We ran r2SCAN+rVV10 on Sc2Au2Zn3 (C2/m, No. 12) and found that its formation energy is -0.57 eV/atom. When PtNiSi (P4/nmm) is calculated with r²SCAN, the D(E) averaged from about 0.4 eV below to about 0.4 eV above EF is 0.163 states/eV per atom. We ran r²SCAN on a neutral missing nickel atom (site 3 of 4) in Ni9InSn2 (P4/mmm, No. 123) (cell size N_atoms = 48) and found that its average nearest-neighbor outward relaxation at the defect site is -0.008 Å and its maximum host-atom displacement Δr_max is 0.080 Å. When Ru3Ni (P-6m2, No. 187) is calculated with BEEF-vdW, the D(E) averaged from about 0.4 eV below to about 0.4 eV above EF is 1.058 states/eV per atom. We ran r²SCAN on the (100) facet of Mg2ScZn (I4/mmm, No. 139) (slab thickness = 4.5 Å) and found that its E_vac − EF is 3.65 eV. When a neutral missing germanium atom in La3RhAl3Ge2 (P31m, No. 157) (cell size N_atoms = 27) is calculated with r²SCAN, the D(E) averaged from about 0.4 eV below to about 0.4 eV above EF is 0.492 states/eV per atom. When a (010) film of CaZr5N6 (about 15 Å thick ({110} on the underlying cubic axes), with C for the outermost N) is calculated with HSE06, the D(E) averaged from about 0.2 eV below to about 0.2 eV above EF is 0.304 states/eV per atom. We ran PBEsol on a neutral Ag vacancy in BaAgBiS3 (P21/m) (24-atom cell, from the pure elements) and found that its energy of formation is 0.82 eV. We ran r²SCAN on aluminum replacing platinum (site 3 of 3) in La4Pt3Cu (Pmm2, No. 25) (1/12 substitution) and found that its energy of substitution is 2.01 eV. We ran vdW-DF2 on the (10-10) facet of Sc3Rh2PdGa3 (P-62m, No. 189) (slab thickness = 18.6 Å) (remark: doubtful: it includes the strain energy of another functional's geometry) and found that its surface energy σ is 1.24 J/m². When neutral copper on the platinum site (next to 8 Al, 1 Cu and 2 Pt) in Pt4Cu2Al9 (P-1, No. 2) (cell size N_atoms = 30) is calculated with r²SCAN, the average nearest-neighbor outward relaxation at the defect site is -0.013 Å and the maximum host-atom displacement Δr_max is 0.059 Å. When chlorine replacing sulfur in Cu2CdSiSSe3 (Cm, No. 8) (1/4 substitution) is calculated with HSE06, the calculated maximum gap around the Fermi energy is 1.467 eV and the calculated energy separation between the highest filled and lowest empty states is 0.000 eV. We ran PBEsol on RbGdTe4 (P4/nbm) and found that its cell parameter a is 6.753 Å and its c lattice constant is 9.097 Å. Measurements on it find a = 6.859, c = 9.001 Å (diffraction). When CdHg3BeSTe4 (Pm, No. 6) is calculated with HSE06 (remark: doubtful: the k-mesh, or the interpolation on it, may be too coarse), the volume is 30.7 Å^3/atom. We ran vdW-DF-cx on indium replacing tungsten in TaWS2Se2 (P3m1, No. 156) (1/4 substitution) and found that its D(E) averaged from about 0.4 eV below to about 0.4 eV above EF is 0.572 states/eV per atom. We ran mBEEF on the (010) facet of aluminum(III) oxide (P21/c, No. 14) (slab thickness = 12.0 Å) and found that its electron affinity is 3.59 eV. Experiment gives Al2O3 (amorphous) an electron affinity of 3 eV.